{"compound": "orthorhombic Ca5NbN4F2", "space_group": "Amm2, no. 38", "system": "neutral Vac_Ca center (4-fold site), calculated in a cell of 36 atoms", "method": "r2SCAN", "average outward relaxation of the first-neighbor shell around the defect [Å]": 0.277, "displacement d_max of the most displaced host atom [Å]": 0.527}
{"compound": "orthorhombic SrMg5Pd2(010) slab", "space_group": "Immm, no. 71", "system": "slab thickness = 12.2 Å", "method": "WC", "remark": "doubtful: it includes the strain energy of another functional's geometry", "surface energy γ [J m⁻²]": 0.90}
{"compound": "Ba3CaF8", "space_group": "I4/mmm", "system": "neutral F vacancy, 24-atom cell", "method": "RS-DDH", "calculated maximum bandgap in the neighbourhood of the Fermi energy [eV]": 7.058, "calculated energy gap between occupied and unoccupied states [eV]": 2.738, "total magnetization of the cell [Bohr magnetons]": 1, "maximum local spin moment [Bohr magnetons]": 0.034}
{"compound": "Cr2Mn", "system": "(0001)-oriented film, roughly 12 Å in thickness, a {111} face of the cubic parent, outermost chromium substituted with vanadium", "method": "HSE06", "N(E) within ~0.2 eV of E_F [states/eV per atom]": 0.564}
{"compound": "tetragonal Ta3Ge2", "space_group": "P4/mbm, no. 127", "system": "neutral Vac_Ta center (6-fold site), calculated in a cell of 30 atoms", "method": "PBEsol", "N(E) within ~0.4 eV of E_F [states/eV per atom]": 0.425}
{"compound": "trigonal MgYCuP2", "space_group": "P3m1, no. 156", "method": "r2SCAN", "volume [Å³ per atom]": 18.9}
{"compound": "tetragonal Au2Cu2SnSb", "space_group": "I4mm, no. 107", "system": "neutral Sn_Sb center, calculated in a cell of 30 atoms", "method": "HSE06", "N(E) within ~0.4 eV of E_F [states/eV per atom]": 0.275}
{"compound": "monoclinic PdNb2S2Se4", "space_group": "C2/m, no. 12", "method": "r2SCAN-L", "N(E) within ~0.2 eV of E_F [states/eV per atom]": 0.165}
{"compound": "rhombohedral AgCuNiSn", "space_group": "R-3m, no. 166", "method": "r2SCAN", "cell length a [Å]": 4.385, "c [Å]": 21.50, "density [g/cm³]": 9.708, "average nearest-neighbor distance ⟨d_NN⟩ [Å]": 2.677, "min. internuclear distance [Å]": 2.667}
{"compound": "triclinic Hf5Ti3C2N4", "space_group": "P1, no. 1", "method": "r2SCAN", "N(E) within ~0.4 eV of E_F [states/eV per atom]": 0.312}
{"compound": "orthorhombic BaMnN3(100) slab", "space_group": "Cmcm, no. 63", "system": "slab thickness = 6.2 Å", "method": "HSE06", "remark": "doubtful: the cells may differ in a second way, such as a distortion that only some of them made, so their differences needn't come from the stated change", "work function [eV]": 3.30}
{"compound": "Fe4Al3B2", "space_group": "P4/mmm", "system": "Pt substituting for Fe (14-fold site), 1 in 16", "method": "BEEF-vdW", "N(E) within ~0.4 eV of E_F [states/eV per atom]": 0.404}
{"compound": "tetragonal AgZnPS4", "space_group": "I-4, no. 82", "method": "GAM", "calculated E_g^dir [eV]": 2.828, "experimental value": "AgZnPS4 (Pna21): optical gap = 2.76 eV (at an unstated temperature)"}
{"compound": "Ti2Ir3Pt3", "space_group": "Pmmm", "system": "neutral Ti vacancy, 32-atom cell", "method": "r2SCAN", "average outward relaxation of the first-neighbor shell around the defect [Å]": -0.013, "displacement d_max of the most displaced host atom [Å]": 0.051}
{"compound": "tetragonal Cs4RbCuO2Se", "space_group": "P4/mmm, no. 123", "system": "Ba_Rb center, 1-in-4 replacement", "method": "PBEsol", "substitution energy E_sub [eV]": -0.65}
{"compound": "tetragonal RuPtNi2Al2(110) slab", "space_group": "P4mm, no. 99", "system": "slab thickness = 9.9 Å", "method": "PBEsol", "calculated E_g [eV]": 0.00}
{"compound": "tetragonal AuCu8", "space_group": "I4/mmm, no. 139", "method": "PBEsol", "E_form [eV per atom]": -0.01}
{"compound": "MnFe7", "space_group": "I4/mmm", "system": "Cr substituting for Mn, 1 in 4", "method": "r2SCAN", "remark": "doubtful", "cell length a [Å]": 4.022, "c [Å]": 11.44, "average of the 8 shortest interatomic distances from the doping site [Å]": 2.491, "lattice volume change on a per-atom basis [%]": 0.447}
{"compound": "rhombohedral YTaN2", "space_group": "R-3m, no. 166", "method": "PBEsol", "θ_D from the mean sound velocity [K]": 552.4}
{"compound": "ZrAuGe2", "space_group": "P4/nmm", "system": "Al substituting for Ge (next to 4 Ge and 4 Zr), 1 in 16", "method": "r2SCAN", "substitution energy E_sub [eV]": -0.07}
{"compound": "Y2Sc5InN8", "space_group": "P4/mmm", "system": "neutral Sc vacancy (site 1 of 2), 32-atom cell, from the pure elements", "method": "optB86b-vdW", "remark": "doubtful: it includes the strain energy of another functional's geometry", "defect formation enthalpy ΔH_f [eV]": 8.83}
{"compound": "tetragonal ScPd2Cu", "space_group": "P4/mmm, no. 123", "system": "Cd_Pd center, 1-in-16 replacement", "method": "SevenNet-l3i5 (machine-learned potential)", "substitution energy E_sub [eV]": 1.51}
{"compound": "zinc-blende beryllium telluride", "system": "Pd_Be center, 1-in-27 replacement", "method": "mBEEF", "remark": "doubtful", "total magnetization of the cell [Bohr magnetons]": 1.999}
{"compound": "orthorhombic Zr5C4N(010) slab", "space_group": "Immm, no. 71", "system": "slab thickness = 9.3 Å", "method": "BEEF-vdW", "N(E) within ~0.2 eV of E_F [states/eV per atom]": 0.236}
{"compound": "tetragonal Ta3Ru2Al", "space_group": "P4/mmm, no. 123", "method": "HSE06", "remark": "doubtful: it includes the strain energy of another functional's geometry", "E_form [eV per atom]": -0.39}
{"compound": "cubic Ba2AlTaO6 (barium aluminum tantalate)", "space_group": "Fm-3m, no. 225", "system": "Ir_Ta center, 1-in-4 replacement", "method": "TASK", "calculated maximum bandgap in the neighbourhood of the Fermi energy [eV]": 2.611, "calculated energy gap between occupied and unoccupied states [eV]": 0.000}
{"compound": "monoclinic TaSn3S4Se4", "space_group": "Pm, no. 6", "system": "Cl_Se center (site 1 of 3), 1-in-8 replacement", "method": "mBEEF", "N(E) within ~0.4 eV of E_F [states/eV per atom]": 0.263}
{"compound": "Co2AuCu3Sn6", "space_group": "P312", "method": "MS0", "N(E) within ~0.4 eV of E_F [states/eV per atom]": 0.423}
{"compound": "tetragonal CsLiCdTe2(100) slab", "space_group": "I-4m2, no. 119", "system": "slab thickness = 4.6 Å", "method": "PBEsol", "VBM depth below vacuum [eV]": 4.61}
{"compound": "orthorhombic SrAg5Al7", "space_group": "Imm2, no. 44", "system": "Pd_Ag center (12-fold site), 20% Pd-doped", "method": "PBEsol", "N(E) within ~0.4 eV of E_F [states/eV per atom]": 0.301}
{"compound": "hexagonal Ta2PdAl3", "space_group": "P63/mmc, no. 194", "method": "r2SCAN+SOC", "N(E) within ~0.4 eV of E_F [states/eV per atom]": 0.369}
{"compound": "monoclinic Ca2Pd2Bi(010) slab", "space_group": "C2/c, no. 15", "system": "slab thickness = 5.6 Å", "method": "PBEsol", "remark": "doubtful", "N(E) within ~0.2 eV of E_F [states/eV per atom]": 0.416}